DFT-PBE gives MgZn3O4 [P-43m] a cell volume per atom of 12 Å³ per atom. WC gives ordered In0.25Ga0.75Sb [P-43m, #215] a cell volume per atom of 31 Å³ per atom. In the lab, F3Ga (R-3c) shows a volume of 11.77 Å³/atom (293 K, diffraction). DFT-PBEsol gives F3Ga [R-3c, #167] a cell volume per atom of 12 Å³ per atom. PBE+D3(BJ) gives SSeSn [C2/m, #12] a cell volume per atom of 24 Å³ per atom. SevenNet-l3i5 (machine-learned potential) gives TiNiCu [I4mm] a cell volume per atom of 13 Å³ per atom. DFT-PBEsol gives AlB2-type B2Nb a cell volume per atom of 9 Å³ per atom. MACE-MPA-0 (machine-learned potential) predicts that Au2InSb2Sn [R3m, #160] (remark: doubtful: it relaxed to a cell whose proportions differ from the given one's by over 8%) has a cell volume per atom of 26 Å³ per atom. Experimentally, GePd (Pnma) has a volume of 15.75 Å³/atom (diffraction). DFT-PBEsol predicts that MnP-type GePd [Pnma, #62] has a cell volume per atom of 16 Å³ per atom.